Cs2MoCl3Br3 (space group R3m); DFT-PBE; volume: 35.4 Å³ per atom
TaNF (space group P3m1, #156); PBE+D3(BJ) (remark: doubtful); volume: 13.4 Å³ per atom
Ni4GeSi (space group Pmn2_1, #31), +2% uniaxial strain along [010]; DFT-PBEsol; volume: 11.1 Å³ per atom
Ni-Ag-Cu-Ga compound Ni2Ag3Cu2Ga (space group Pmmm, #47), -3% biaxial strain in the (001) plane; DFT-PBE; volume: 13.9 Å³ per atom
theta-TaN; PW91; volume: 10.9 Å³ per atom [observed: volume = 10.78 Å³/atom (diffraction)]
Li2TaNbO6 (space group P4/mmm); DFT (LDA); volume: 11.9 Å³ per atom
Al6N5P (space group P3m1, #156); PET-OMat-S (machine-learned potential); volume: 11.9 Å³ per atom
Ga6AlAs6Sb (space group Cm, #8); DFT-PBEsol; volume: 23.8 Å³ per atom
calcium bismuth niobium oxide (Ca2BiNbO6) (space group P4/mmm, #123); revPBE; volume: 15.6 Å³ per atom
Cd3STe2 (space group P-3m1, #164); MACE-MPA-0 (machine-learned potential); volume: 26.2 Å³ per atom
ScBP2 (space group P3m1); DFT-PBEsol; volume: 15.7 Å³ per atom
α-quartz SiO2 (space group P3_221, #154); PET-MAD-S 1.6 (machine-learned potential); volume: 12.6 Å³ per atom [observed: volume = 12.56 Å³/atom (298 K, diffraction)]